Computed values

At the PET-OMAD-S (machine-learned potential) level, cubic ScNi (space group Pm-3m, #221) (under 12 GPa) (remark: without LO-TO splitting) shows a highest-frequency Γ mode without LO–TO splitting of 238 1/cm.
According to HSE06@PBE, Cd2HgS3 (space group P3m1) has a calculated bandgap of 1.33 eV.
In the lab, unstrained Sn (white, I41/amd) shows a resistivity of 11 μΩ cm (298 K). According to DFT-PBEsol, white tin (tin) (+3% biaxial strain parallel to (001)) has a ρ(300 K) of 11.6 μΩ cm.
Experiment gives Ir (Fm-3m) a volume of 14.15 Å³/atom (diffraction). At the DFT (LDA) level, fcc iridium (space group Fm-3m, #225) shows a cell volume per atom of 13.8 A^3/atom.